DFT results

Formula & Space group & System & Method & Remark & Result & measured \\
\hline
Sr2RhMnN & P4/mmm & - & PBEsol & - & DOS near EF (about ±0.2 eV) 0.744 states/eV per atom; spin polarization P close to the Fermi level -39.70 %; Hill-averaged shear modulus GH 34.08 GPa; Hill Young's modulus EH 87.13 GPa; C11 106.1 GPa; C12 13.61 GPa & - \\
C6HCl2N3O6 & C2 & - & r2SCAN+D3(BJ) & - & formation enthalpy -0.1 eV/atom & - \\
YZnAsO & P4/nmm & - & PBEsol & doubtful & hole effective mass (harmonic mean over directions) 0.309 m0 & - \\
MnGeSe4 & C2/m & - & r2SCAN+rVV10 & - & B0 37 GPa & - \\
Mn2RuGa & P4/mmm & P = 2 GPa & r2SCAN & - & DOS near EF (about ±0.4 eV) 0.472 states/eV per atom; maximum spin magnetic moment on a single atom 3.572 Bohr magnetons & - \\
AuZn2Ge & P4/mmm & - & PET-OMAD-S (machine-learned potential) & - & softest optical mode frequency at q = 0 (negative if unstable) 65.07 cm^-1 & - \\
CsRbHgTe & P-43m & - & PET-OMAD-S (machine-learned potential) & - & formation enthalpy -0.7 eV/atom & - \\
Au4MnTe4 & I-42m & - & PBEsol+SOC & - & magnetization M 0.4 μB/atom & - \\
Ag2CdGeS3Te & Cm & - & HSE06 & - & theoretical minimum vertical band gap 1.227 eV & - \\
HgGaSbSe & R3m & in the unit cell of HgGaSbTe & SevenNet-l3i5 (machine-learned potential) & - & C44 12.75 GPa; polycrystalline Poisson's ratio ν (Hill average) 0.247; longitudinal wave velocity of the polycrystalline aggregate 2.792 km s⁻¹; S-wave velocity of the polycrystalline material 1.618 km s⁻¹; θD from elastic constants 166.3 K & - \\
GeSi2C2 & R3m & - & PET-OMAD-S (machine-learned potential) & doubtful: it includes the strain energy of another functional's geometry & formation enthalpy 0.2 eV/atom & - \\
Ti8Co3Cu & C222 & - & r2SCAN & - & DOS near EF (about ±0.4 eV) 1.323 states/eV per atom & - \\
PbCdSn2S4 & P2/m & - & PET-OMAD-S (machine-learned potential) & without LO-TO splitting & ω_max(Γ) 232 cm^-1 & - \\
α-MnMoO4-type chromium vanadate & - & P = 3 GPa & HSE06 & - & maximum spin magnetic moment on a single atom 2.814 Bohr magnetons & CrVO4 (Cmcm) at ambient pressure: ordered moment = 2.1 μB (powder, for Cr, 4.2 K, low-resolution neutron diffraction) \\
sodium iron trifluoride (NaFeF3) & Cmcm & +2% strain applied along the [010] axis & PBEsol & - & unit cell dimension a 2.905 Å; b-axis length 10.67 Å; unit-cell parameter c 7.417 Å; density 3.926 g/cm³; avg. NN distance rNN 2.111 Å; shortest Fe–neighbor distance in the first coordination shell 2.023 Å & NaFeF3 (Cmcm): a = 3.138, b = 10.209, c = 7.459 Å (on the paper's own axes) \\
FeCoGa & P6_3/mmc & - & MACE-MPA-0 (machine-learned potential) & - & softest optical mode frequency at q = 0 (negative if unstable) -113.9 cm^-1 & - \\
NbW4Mo5 & P4/mmm & +1% strain applied along the [001] axis & PBEsol & - & mean atomic volume 16 Å³/atom & - \\
CdPtSi & Pnma & - & MACE-MPA-0 (machine-learned potential) & doubtful: it relaxed to a cell whose proportions differ from the given one's by over 8% & softest optical mode frequency at q = 0 (negative if unstable) 62.03 cm^-1 & - \\
FeMg6Ge2 & P-62m & - & optPBE-vdW & - & theoretical energy gap 0.0 eV & - \\
BiPTe2S4 & P1 & P = 2 GPa & TASK & doubtful: the cells may differ in a second way, such as a distortion that only some of them made, so their differences needn't come from the stated change & electron effective mass 0.50 m0 & - \\
InSbTe2 & C2/m & - & r2SCAN & - & electron effective mass 0.11 m0 & - \\
NbMo2Se2Te4 & P3m1 & - & vdW-DF-cx & - & theoretical energy gap 0.0 eV & - \\
tialite (aluminum titanate) & - & +2% strain applied along the [001] axis & HSE06 & - & theoretical minimum vertical band gap 5.009 eV & - \\
CaPb3 & Pm-3m & -3% equibiaxial strain in (001) & PET-OMat-S (machine-learned potential) & - & E_strained − E_unstrained 4.750 meV/atom; direction-averaged in-plane stress σip (positive for tension) -0.951 GPa & - \\
indium antimonide (InSb) & R-3m & - & HSEsol & - & theoretical energy gap 0.0 eV & InSb (zincblende, F-43m): band gap = 0.17 eV (300 K) \\
Ba3CaTe4 & P4/mmm & - & TASK & - & theoretical energy gap 2.8 eV & - \\
Nb4Al3 & I4/mmm & - & r2SCAN & - & DOS near EF (about ±0.2 eV) 0.853 states/eV per atom & - \\
Ba2TaSnO6 & P4/mmm & - & PBEsol & - & C33 200.8 GPa; C44 66.12 GPa; polycrystalline Poisson's ratio ν (Hill average) 0.247; longitudinal wave velocity of the polycrystalline aggregate 5.527 km s⁻¹; S-wave velocity of the polycrystalline material 3.204 km s⁻¹; θD from elastic constants 435.5 K & - \\
VMn2Si & P4/mmm & -1.5% biaxial strain in the (001) plane & r2SCAN & doubtful & DOS near EF (about ±0.2 eV) 0.804 states/eV per atom; ⟨vF⟩ 2.860 10⁵ m/s; spin polarization P close to the Fermi level 9.92 %; maximum spin magnetic moment on a single atom 2.134 Bohr magnetons & - \\
SrCaSe4 & P4/mmm & - & BEEF-vdW & doubtful: it includes the strain energy of another functional's geometry & energy per atom referenced to the C2/m atomic arrangement 5.863 meV/atom & - \\
Rh5RuAl6 & Cmmm & - & SevenNet-l3i5 (machine-learned potential) & without LO-TO splitting & ω_max(Γ) 393 cm^-1 & - \\
MnCo2Si & Fm-3m & in the unit cell of MnRh2Si & SevenNet-0 (machine-learned potential) & - & longitudinal wave velocity of the polycrystalline aggregate 5.161 km s⁻¹; S-wave velocity of the polycrystalline material 2.475 km s⁻¹; θD from elastic constants 348.0 K & unstrained MnCo2Si (Fm-3m): Debye temperature = 520 K (calorimetric, low-temperature specific heat) \\